{"compound": "body-centered cubic Ag3PO4", "lab value": "a = 6.013 Å", "method": "AM05", "a [Å]": 6.003}
{"compound": "post-perovskite CaPtO3", "lab value": "volume 11.40 Å³/atom (diffraction)", "method": "AM05", "volume per atom [Å³/atom]": 11}